DFT results

T-phase BFO, pressurized to 1 GPa / r2SCAN meta-GGA / largest on-site spin moment 3.931 Bohr magnetons; vs expt.: BiFeO3 (R3c) at ambient pressure: ordered moment 3.8 μB (for Fe, approximate)
Co₄FeCrGe₂ (space group R3̄m), +2% biaxial strain parallel to (0001) / DFT (PBEsol) / largest on-site spin moment 2.852 Bohr magnetons / average of the two in-plane principal stresses (tension taken as positive) 8.399 GPa
Mn2PCl (space group P4mm) / rev-vdW-DF2 / largest on-site spin moment 3.350 Bohr magnetons
Bi₃AlSr₂Eu (space group Cmce) / PBE+U / largest on-site spin moment 6.750 Bohr magnetons
Fe₉Nb₂Ta (space group P6₃mc) / DFT (PBE) / largest on-site spin moment 2.640 Bohr magnetons
CoCr₃Li₃O₈ (space group C2/m) / r2SCAN meta-GGA / largest on-site spin moment 2.810 Bohr magnetons
K2Ni3SnF12 (space group R-3m) / PBE+U / largest on-site spin moment 1.840 Bohr magnetons
NbNiCa₂O₆ (space group P2₁/m) / r2SCAN meta-GGA / largest on-site spin moment 1.110 Bohr magnetons
CdNiPd₂ (space group Pmm2), spins antiparallel between neighbouring (001) planes / DFT-LDA / largest on-site spin moment 0.279 Bohr magnetons / ΔE relative to the ferromagnetic (FM) start 0.77 meV per Ni atom
Mn2SeTe (space group Cm), +2% biaxial strain in the (010) plane, other dimensions held / DFT (PBEsol) / largest on-site spin moment 4.084 Bohr magnetons / total energy per atom referenced to zero strain 5.198 meV atom⁻¹ / average of the two in-plane principal stresses (tension taken as positive) 1.694 GPa
MoMnBa₂O₆ (space group Fm3̄m) / RPBE / largest on-site spin moment 3.648 Bohr magnetons; vs expt.: ordered moment 4.04 μB (cubic rock-salt-ordered double perovskite, powder, for Mn, neutron diffraction)
KNaNiF4 (space group Fmm2) / DFT (PBEsol) / largest on-site spin moment 1.582 Bohr magnetons
Cr₃Nb₂Hf₃N₈ (space group Pm) / HSEsol / largest on-site spin moment 2.328 Bohr magnetons
Rh₅MnY₃ (space group R3̄) / DFT (PBE) / largest on-site spin moment 3.740 Bohr magnetons
silver chromium diselenide (AgCrSe₂) (space group R3m), moments aligned ferromagnetically / HSE03 / largest on-site spin moment 3.127 Bohr magnetons; vs expt.: AgCrSe2 (R3m): ordered moment 2.53 μB (for Cr, at 1.5 K, by neutron diffraction, on a powder)
MnCdTe₂ (space group P3̄m1) / HSE06 hybrid DFT / largest on-site spin moment 4.492 Bohr magnetons
spinel cadmium chromium sulfide, moments aligned ferromagnetically / DFT (PBE) / largest on-site spin moment 2.759 Bohr magnetons; vs expt.: CdCr2S4 (normal cubic spinel, Fd-3m): ordered moment 3 μB (single crystal, for Cr, 2 K, SQUID magnetometry)
MnK₃Rb₃O₄ (space group P6₃mc) / r2SCAN meta-GGA / largest on-site spin moment 4.360 Bohr magnetons
V₂Hg₂OF₆ (space group I4₁/amd) / PBE+U / largest on-site spin moment 2.300 Bohr magnetons
TiNi₄GeO₈ (space group F4̄3m) / HSE06 hybrid DFT (remark: not the ground state) / largest on-site spin moment 1.694 Bohr magnetons
Gd10Os3Ru3Zn4 (space group R3) / PBE+U / largest on-site spin moment 6.960 Bohr magnetons
ReTiS₂Se₂ (space group P6̄m2), -2.25% biaxial strain parallel to (0001), zero out-of-plane strain / LAK (remark: doubtful) / largest on-site spin moment 0.757 Bohr magnetons
RuTiPb₂O₆ (space group Pmm2), +0.8% biaxial strain parallel to (001) / r2SCAN meta-GGA / largest on-site spin moment 1.082 Bohr magnetons
MnNi₆O₈ (space group R3̄m), +1% biaxial strain parallel to (0001), zero out-of-plane strain / DFT (PBE) / largest on-site spin moment 2.771 Bohr magnetons / total energy per atom referenced to zero strain 1.982 meV atom⁻¹ / average of the two in-plane principal stresses (tension taken as positive) 3.633 GPa